Compound & Space group & System & experiment & Method & Remark & Result \\
\hline
LaAu$_{4}$Ag$_{2}$ & I4/mmm & - & - & DFT-r2SCAN & - & DOS within ~0.4 eV of E$_{F}$ 0.452 states/eV per atom \\
TaSn$_{3}$S$_{6}$Se$_{2}$ & - & nanosheet & - & r2SCAN+SOC & - & DOS within ~0.4 eV of E$_{F}$ 0.165 states/eV per atom \\
CaIrSn$_{3}$ & I4mm & - & - & DFT-PBEsol & - & DOS within ~0.4 eV of E$_{F}$ 0.408 states/eV per atom \\
Au$_{2}$Al & I4$_{1}$/amd & - & - & DFT-PBEsol & - & DOS within ~0.4 eV of E$_{F}$ 0.305 states/eV per atom \\
Pa$_{3}$As$_{4}$ & I$\bar{4}$3d & Sb$_{\mathrm{As}}$ center, 1-in-16 replacement & - & HISS & - & DOS within ~0.4 eV of E$_{F}$ 0.841 states/eV per atom \\
RbMnAs & P4/nmm & - & ordered moment = 4.05 μB (powder, for Mn, 10.6 K, neutron diffraction) & DFT (LDA) & doubtful: this method may have relaxed the cell to another structure than the given one & DOS within ~0.4 eV of E$_{F}$ 0.403 states/eV per atom; maximum spin magnetic moment on a single atom 3.664 μ_B \\
Co$_{2}$Pd$_{3}$Ni & Cm & Ga$_{\mathrm{Ni}}$ center, 1-in-6 replacement & - & DFT-PBEsol & - & DOS within ~0.4 eV of E$_{F}$ 1.159 states/eV per atom; spin polarization near the Fermi level -63.61 %; total magnetic moment per cell 30.07 μ_B; maximum spin magnetic moment on a single atom 1.946 μ_B \\
LiFeMoO4Cl & P21/m & Ga substituting for Fe, 1 in 4 & - & DFT-PBEsol & - & DOS within ~0.4 eV of E$_{F}$ 0.326 states/eV per atom; spin polarization near the Fermi level -98.59 %; total magnetic moment per cell 11 μ_B; maximum spin magnetic moment on a single atom 3.221 μ_B \\
ordered Zr$_{2.5}$Ti$_{2.5}$Ge$_{3}$ & Amm2 & - & - & vdW-DF2 & - & DOS within ~0.4 eV of E$_{F}$ 0.669 states/eV per atom \\
InBi$_{3}$Te$_{4}$ & I4/mmm & - & - & DFT-HSE06 & doubtful & DOS within ~0.4 eV of E$_{F}$ 0.437 states/eV per atom \\
Ir3Si & I4/mcm & Ge substituting for Si, 25% Ge & - & r2SCAN+rVV10 & - & DOS within ~0.4 eV of E$_{F}$ 0.547 states/eV per atom \\
orthorhombic MgCuO2 & Cmme, orthorhombic & Au at the Cu position (Au_Cu), 1/8 substitution & - & r2SCAN+SOC & - & DOS within ~0.4 eV of E$_{F}$ 0.250 states/eV per atom \\
TbAgCu4 & F-43m & Zn substituting for Ag, 1 in 4 & - & DFT-PBEsol & - & DOS within ~0.4 eV of E$_{F}$ 1.479 states/eV per atom; spin polarization near the Fermi level -69.29 %; total magnetic moment per cell 23.9 μ_B; maximum spin magnetic moment on a single atom 5.923 μ_B \\
Ca$_{3}$Ta$_{3}$WN$_{8}$ & R$\bar{3}$m & Cl$_{\mathrm{N}}$ center (6-fold site), 1-in-16 replacement & - & HSE12s & doubtful: the average over energy may be far from the value at the Fermi level itself, and can even change the other way & DOS within ~0.4 eV of E$_{F}$ 0.318 states/eV per atom \\
PdRu$_{6}$ & C2/m & - & - & r2SCAN+SOC & - & DOS within ~0.4 eV of E$_{F}$ 1.070 states/eV per atom \\
Hf5Rh4Cu & P4/mmm & neutral Cu-on-Rh antisite (next to 1 Cu, 8 Hf and 5 Rh), 40-atom cell & - & DFT-r2SCAN & - & DOS within ~0.4 eV of E$_{F}$ 0.734 states/eV per atom \\
MgAu$_{6}$Ag & P$\bar{6}$m2 & Cd$_{\mathrm{Au}}$ center (site 2 of 2), 1-in-18 replacement & - & BEEF-vdW & doubtful & DOS within ~0.4 eV of E$_{F}$ 0.316 states/eV per atom \\
Ti$_{3}$GeN$_{2}$ & P6$_{3}$/mmc & Vac$_{\mathrm{Ti}}^{×}$ center (6-fold site), 48-atom host supercell & - & HSE03 & - & DOS within ~0.4 eV of E$_{F}$ 0.385 states/eV per atom \\
SrPtIn$_{4}$ & P2$_{1}$/m & In$_{\mathrm{i}}^{×}$ center, 24-atom host supercell & - & DFT-HSE06 & - & DOS within ~0.4 eV of E$_{F}$ 0.248 states/eV per atom \\
IrO2 & P42/mnm & Na substituting for Ir, 1 in 8 & - & WC & - & DOS within ~0.4 eV of E$_{F}$ 0.521 states/eV per atom \\
ZrZn$_{3}$ & Pm$\bar{3}$m & Ta$_{\mathrm{Zr}}$ center, 1-in-8 replacement & - & DFT-PBEsol & - & DOS within ~0.4 eV of E$_{F}$ 0.609 states/eV per atom \\
Pd$_{9}$Ag$_{2}$Sn & P4/mmm & Sn$_{\mathrm{Ag}}^{×}$ center, 24-atom host supercell & - & r2SCAN+SOC & - & DOS within ~0.4 eV of E$_{F}$ 0.744 states/eV per atom \\
Sr3AlO & Pm-3m & - & - & DFT-PBEsol & - & DOS within ~0.4 eV of E$_{F}$ 0.711 states/eV per atom; highest zone-center phonon frequency of the computed cell 229.7 1/cm \\
MgRuSi$_{4}$ & Fmmm & Vac$_{\mathrm{Mg}}^{×}$ center, 24-atom host supercell & - & DFT-PBEsol & doubtful: it relaxed to a cell whose proportions differ from the given one's by over 8% & DOS within ~0.4 eV of E$_{F}$ 0.215 states/eV per atom \\